DFT results

Q: What does r2SCAN meta-GGA give for RaAl3 (Cmcm, #63) (ISPIN = 1)?
A: The incompressibility is 44 GPa.

In experiments on ZnSO4 (Pnma), the volume is 11.48 Å³/atom (diffraction).
Q: What does HSEsol give for zinkosite (ZnSO4)?
A: The mean atomic volume is 11.2 Å3/atom.

Q: What does r2SCAN meta-GGA give for Ta2CSe (P-3m1, #164)?
A: The mean atomic volume is 16.2 Å3/atom.

Q: What does r2SCAN+rVV10 give for a ZnGa2SiAs4(211) slab (I-42m, #121)?
A: The specific surface energy is 0.96 J m-2.

Q: What does HSE06 hybrid DFT give for UOs2SiC (Cmcm, #63)?
A: The calculated band gap is 0.00 eV.

Task: estimate the a fit to the RPA's screening (on r2SCAN's bands) result for Na2AgAl13Te20 (P1, #1).
Answer: screening wavenumber 1.12 Å⁻¹

Task: estimate the r2SCAN meta-GGA result for Ba35PtO36 (Amm2, #38).
Answer: crystal density 6.30 g/cm3, signed distance to the hull of all other phases (positive above) 36 meV atom⁻¹ and cohesive energy E_c 5.17 eV per atom

Task: estimate the r2SCAN+rVV10, against HSE06's band edges result for an interstitial H atom in HfOS (P4/nmm, #129).
Answer: donor ionisation energy (E_C − E_D) 0.18 eV, defect acceptor level above the valence band edge 1.78 eV, deepest defect energy level (above the VBM or below the CBM, whichever is closer) 0.18 eV and defect formation energy of interstitial hydrogen in the +1 charge state for E_F at the top of the valence band 1.12 eV

Task: estimate the r2SCAN meta-GGA result for Ba3Ir2Ga3 (Cmcm, #63).
Answer: mean atomic volume 27.0 Å3/atom

Task: estimate the r2SCAN meta-GGA result for Hf2Zr7N10 (R-3m, #166).
Answer: mean atomic volume 12.1 Å3/atom

In experiments on Ta4AlC3 (P63/mmc), the density is 13.28 g/cm³ (β, ceramic).
Task: estimate the r2SCAN meta-GGA result for Ta4AlC3 (P63/mmc).
Answer: crystal density 12.78 g/cm3, signed distance to the hull of all other phases (positive above) 4 meV atom⁻¹, cohesive energy E_c 7.94 eV per atom and DOS at the Fermi level 0.35 per eV per atom

Task: estimate the r2SCAN meta-GGA result for TmMg7B16 (P6/mmm, #191).
Answer: mean atomic volume 9.8 Å3/atom

Task: estimate the HSE06 hybrid DFT result for B11C3N10 (P-6m2, #187).
Answer: calculated band gap 1.62 eV

Task: estimate the r2SCAN+rVV10 result for the (310) surface of KTl3Cl4 (Im-3m).
Answer: specific surface energy 0.37 J m-2

Q: What does r2SCAN+rVV10 give for Sc2TeO6 (P321, #150)?
A: The conduction-band density of states effective mass is 0.97 m_e, the density of states effective mass of holes m_dh is 12.03 m_e, the closest approach in energy of the next band to the lowest conduction band in the vicinity of the CBM is 0.32 eV, the electron effective mass in the lightest direction is 0.82 m_e, the heaviest principal electron mass is 1.49 m_e and the splitting between the spin-up and spin-down conduction band minima is 0.00 eV.

Q: What does r2SCAN meta-GGA give for LaV3O9 (C222_1, #20)?
A: The incompressibility is 39 GPa.